DFT results

orthorhombic WO2 by rev-vdW-DF2 -> volume 11.0 Å³/atom; vs lab value: WO2 (P21/c): volume = 11.09 Å³/atom (diffraction)
amorphous In-Ga-Zn-O (In:Ga:Zn = 2:1:1), O atom (bonded to 2 In and 1 Ga; 2.94 Å from the defect) at an O vacancy holding one H (charge +1; as H on metal; the missing O was bonded to 3 In and 1 Zn; nearest metals Zn at 1.9 Å, In at 2.1 Å, In at 2.5 Å, In at 2.6 Å and Zn at 3.5 Å) by DFT (r2SCAN) (remark: not checked against measurements; a learned potential made the glass; without the cell's charged background, about 0.2 eV higher per unit of positive charge; with the core hole its sign may differ) -> initial-state O 1s binding-energy shift (relative to its element's mean in the defect-free film) 0.01 eV, initial-state O 1s binding-energy shift (relative to the same atom without the defect) 0.20 eV